Q: What does BEEF-vdW give for B-tantala (biaxially strained by -2% in the (100) plane)?
A: The calculated Eg^dir is 3.453 eV.
As measured, unstrained Ta2O5 (Amm2) has a band gap of 4.0 eV (powder, diffuse reflectance).

Q: What does GW (G0W0 from r²SCAN) give for B-Nb2O5 (C2/c)?
A: The calculated Eg^dir is 4.106 eV.
As measured, Nb2O5 (orthorhombic T-phase, Pbam) has a band gap of 3.42 eV (powder, UV-vis spectroscopy).